First-principles data

* molybdenum trioxide-II: r2SCANh computed direct band gap 3.808 eV [expt.: MoO3 (orthorhombic alpha-MoO3, Pnma): smallest direct gap 3.2 eV (nanostructure, diffuse reflectance spectroscopy)]
* Ba3HfSn2O9 [P4/mmm]: PBE0 computed direct band gap 3.746 eV
* 1T-hafnium disulfide: HSE06@PBE computed direct band gap 2.792 eV
* Ga5In3S2Se6 [P3m1, no. 156], -1% biaxial strain in the (0001) plane: HSE06@PBE computed direct band gap 1.710 eV
* defect chalcopyrite zinc thiogallate, -0.5% uniaxial strain along [100]: LDA computed direct band gap 2.195 eV
* ε-indium monoselenide [P-6m2, no. 187], -2.4% biaxial strain in the (0001) plane: PBE+D3(BJ) computed direct band gap 0.716 eV [expt.: unstrained InSe (P-6m2): band gap 1.31 eV (4 K, near-band-edge photoluminescence peak)]
* lead zirconate [Amm2, no. 38], +1.5% uniaxial strain along [010]: GLLB-SC computed direct band gap 5.018 eV
* GaAl2N3 [Cmc21], +1.5% shear strain between [010] and [100]: PBE0@PBE computed direct band gap 5.417 eV [expt.: GaAl2N3 (alloy, P63mc): band gap 4.87 eV (film, optical transmittance and reflectance)]